La2PdZnAs2O2 [P-4m2], -0.8% uniaxial strain parallel to [100] by HSEsol+SOC => volume 18 Å³/atom
CeOsSi3 [I4mm] by optB86b-vdW => volume 18 Å³/atom
Cu2CdSiSe2Te2 [Fmm2] by DFT (PBEsol) => volume 25 Å³/atom
B19 WIr, ε_biax = +1.6% in the (001) plane by DFT (LDA) => volume 15 Å³/atom; vs measured: unstrained WIr (Pmma): volume 14.78 Å³/atom (diffraction)
Hf2GaBi3 [P-4m2] by r2SCAN+rVV10 => volume 24 Å³/atom
NiIn2 [Fm-3m], -1% biaxial strain in the (001) plane by hybrid DFT (HSE06) => volume 19 Å³/atom
Ba2AuN [R-3m] by hybrid DFT (HSE06) => volume 29 Å³/atom
HfTi2O [Cmmm] by DFT (LDA) => volume 14 Å³/atom